{"formula": "tetragonal CuO", "sg": "No. 131", "case": "uniaxial strain ∥ [001]: -2.4%", "xc": "DFT-PBEsol", "in-plane ρ0 × λ (⊥ c) [10⁻¹⁶ Ω m²]": 15.76, "c-axis resistivity scaling figure of merit (ρ0λ) [10⁻¹⁶ Ω m²]": 8.191, "elastic strain energy [meV per atom]": 4.542, "uniaxial stress (tension positive) [GPa]": -5.728}
{"formula": "Mg2CdZnO4", "sg": "P-4m2", "case": "at 4 GPa", "xc": "GW (G₀W₀@r2SCAN)", "calculated band-gap energy [eV]": 3.3}
{"formula": "triclinic ordered La2Se2.5S0.5", "sg": "No. 2", "xc": "DFT-PBEsol", "volume per atom [Å^3/atom]": 33}
{"formula": "monoclinic MgPb2SnTe2S2", "sg": "No. 10", "xc": "DFT (LDA)", "enthalpy of formation [eV/atom]": -0.5}
{"formula": "rhombohedral B2Al3P2As3", "sg": "No. 160", "xc": "DFT (r2SCAN)", "remark": "without LO-TO splitting", "highest optical phonon frequency at Γ [cm⁻¹]": 743}
{"formula": "cubic RbBaSb", "sg": "No. 216", "xc": "PET-OMAD-S (machine-learned potential)", "longitudinal wave speed cL in a polycrystal [km s⁻¹]": 2.654, "transverse acoustic velocity vT in polycrystalline form [km s⁻¹]": 1.226, "Debye temperature derived from elastic moduli [K]": 113.6}
{"formula": "Ti3Ta2NbMn3Ru3", "sg": "Cmm2", "xc": "hybrid DFT (HSE06)", "electronic DOS in a window of about ±0.4 eV centered on the Fermi energy [states/eV per atom]": 0.184}
{"formula": "Ga3AlSb2PN", "sg": "Pm", "xc": "DFT-PBEsol", "compression modulus [GPa]": 72}
{"formula": "monoclinic HfPt2Se5Te", "sg": "No. 8", "xc": "r2SCAN+SOC", "calculated Eg^dir [eV]": 0.857}
{"formula": "Al5P2As2Sb", "sg": "R3m", "xc": "DFT (r2SCAN)", "remark": "doubtful", "lattice thermal conductivity κL along c at 300 K [W/(m K)]": 18.85}
{"formula": "monoclinic wolframite ScNbO4", "case": "uniaxial strain ∥ [001]: +1%", "xc": "DFT (r2SCAN)", "calculated Eg^dir [eV]": 4.002, "measured": "unstrained ScNbO4 (monoclinic wolframite-type, P2/c): band gap 4.8 eV (powder, UV-vis diffuse reflectance)"}
{"formula": "monoclinic TiPtS2Se2", "sg": "No. 12", "case": "same cell size and shape as SnPtS2Se2", "xc": "vdW-DF-cx", "calculated band-gap energy [eV]": 0.0}
{"formula": "monoclinic Ba4AsBrCl4", "sg": "No. 8", "xc": "PET-OMat-S (machine-learned potential)", "G_VRH [GPa]": 10.38, "VRH Young's modulus [GPa]": 26.31, "highest Gamma-point phonon wavenumber of the calculated cell [cm⁻¹]": 174.0, "E_mix (ref. Ba4AsBr5 and Ba4AsCl5, both Immm) [meV per atom]": 2.895, "polycrystalline Poisson's ratio ν (Hill average)": 0.268, "longitudinal wave speed cL in a polycrystal [km s⁻¹]": 2.996}
{"formula": "orthorhombic GdBr2I", "sg": "No. 63", "xc": "MVS", "magnetization M [μB per atom]": 1.7}
{"formula": "monoclinic ZnSiGeO5", "sg": "No. 15", "xc": "DFT (r2SCAN)", "volume per atom [Å^3/atom]": 10}
{"formula": "trigonal Cd6STe5", "sg": "No. 164", "xc": "optB86b-vdW", "calculated band-gap energy [eV]": 0.0}